DFT results

crystal  space group  functional  remark  result  experiment
Tm$_3$Pd$_3$Ga$_8$(100)  Immm, no. 71  DFT-r2SCAN  -  work function 4.22 eV  -
NaMgSbO$_4$  Pbcn, no. 60  DFT-r2SCAN  -  volume 11.8 Å³/atom  -
BaSrCaTeO6  R3  DFT-HSE06  -  volume 14.4 Å³/atom  -
BaLaY$_4$O$_8$  Amm2, no. 38  DFT-r2SCAN  -  density 5.91 g/cm³; energy above competing phases 73 meV/atom; cohesive energy 6.78 eV/atom; states at Fermi level 0.09 per eV per atom  -
LuTh$_2$SiC  Cmcm, no. 63  DFT-r2SCAN  -  net moment 0.00 μB/atom  -
CaAu$_2$Ge$_2$  I4/mmm, no. 139  DFT-r2SCAN  -  net moment 0.00 μB/atom  -
MnNi$_2$Pt$_3$(001)  P4/mmm, no. 123  DFT-r2SCAN  -  surface energy 2.25 J/m2  -
ScAsS$_3$  Pnma, no. 62  DFT-HSE06  -  calculated band gap 1.49 eV  -
CaFe$_4$O$_7$  P$\bar{3}$, no. 147  r2SCAN+U  -  calculated least direct gap 0.71 eV  -
Mg$_2$V$_2$O$_7$  C2/c, no. 15  derived from HSE06, and from the study of self-trapping (r2SCAN, with the carrier's self-interaction removed)  -  calculated band gap less the depth of the self-trapped hole's level 3.24 eV  -
KNaTiO$_2$(O$_2$)  Cc, no. 9  DFT-HSE06  -  volume 13.5 Å³/atom  -
Ni$_8$In$_4$TaTe$_8$  P6$_3$/mmc, no. 194  r2SCAN+rVV10  -  net moment 0.00 μB/atom  -
CuPS$_3$  P4$_2$/mnm, no. 136  an optimally tuned hybrid with spin-orbit coupling  -  calculated band gap 2.47 eV  band gap = 2.2 eV (298 K, UV-vis diffuse reflectance)
NaAlSiTeSe$_2$S  P1, no. 1  derived from HSE06, and from the study of doping limits (r2SCAN+rVV10, against HSE06's band edges)  -  span between the two doping limits 0.67 eV  -
Al7Cr8Sb8PoO48  Cmm2  r2SCAN+U  -  energy of formation -2.18 eV/atom  -
Ni$_2$Ir$_5$Au$_2$  P$\bar{3}$m1, no. 164  DFT-r2SCAN  the magnetic order is undecided  largest atomic moment 0.71 μB; magnetisation 0.00 T; size of the spin polarisation at Fermi level 0.00 %; lead of parallel spins over the best other order -1 meV per magnetic atom  -